{"compound": "Ga₅AlP₆", "space_group": "P3m1", "method": "PBEsol+D3(BJ)", "calculated largest spacing between adjacent energy levels near the Fermi level [eV]": 1.282, "calculated electronic gap between occupied and empty levels [eV]": 1.282}
{"compound": "ordered AlSe₀.₅S₀.₅", "space_group": "P6̄m2", "system": "neutral antisite selenium on the sulfur sublattice (Se_{S}), 32-atom cell", "method": "PBE0@PBE", "calculated largest spacing between adjacent energy levels near the Fermi level [eV]": 2.512, "calculated electronic gap between occupied and empty levels [eV]": 2.512}
{"compound": "Ga₂AlPAs₂", "space_group": "Pm", "method": "PBEsol", "calculated largest spacing between adjacent energy levels near the Fermi level [eV]": 1.057, "calculated electronic gap between occupied and empty levels [eV]": 1.057}
{"compound": "stishovite (silica)", "system": "nitrogen dopant on an oxygen site (N_{O}), under -3.6% of biaxial strain in the (001) plane, 1 in 16", "method": "LDA", "calculated largest spacing between adjacent energy levels near the Fermi level [eV]": 4.607, "calculated electronic gap between occupied and empty levels [eV]": 0.344, "experiment": "undoped SiO2 (P42/mnm): optical gap 8.75 eV (single crystal, 290 K, optical absorption threshold)"}